[r2SCAN meta-GGA] rock-salt LiCl [Fm-3m]: average electron effective mass = 0.46 mₑ
[GGA-PBEsol] CdSrGe [P-6m2]: formation energy from the elements = -0.46 eV/atom
[GGA-PBEsol] cubic BAs [F-43m], +3% biaxial strain in the (001) plane: bulk elastic modulus = 117 GPa [experiment: unstrained BAs (cubic, F-43m): bulk modulus = 142 GPa (single crystal)]
[GGA-PBEsol] Mo2TaNb [Fm-3m]: formation energy from the elements = -0.16 eV/atom
[GGA-PBE] TiSiO4 [F-43m]: average electron effective mass = 3.70 mₑ
[r2SCAN meta-GGA] CuY [Pm-3m]: e-ph coupling constant = 0.412, electron mean free path (EMFP) at 300 K = 6.331 nm
[HSE06@PBE] GaInN2 [P3m1], +2.4% biaxial strain in (0001), no Poisson relaxation: theoretical lowest direct band-gap energy E_dir = 1.182 eV [experiment: In0.5Ga0.5N (alloy, wurtzite, P63mc): band gap = 1.75 eV (film, 295 K, optical absorption)]
[PET-OMAD-S (machine-learned potential)] B2 OsTi [Pm-3m]: V/N = 14.3 Å3/atom [experiment: volume = 14.47 Å³/atom (diffraction)]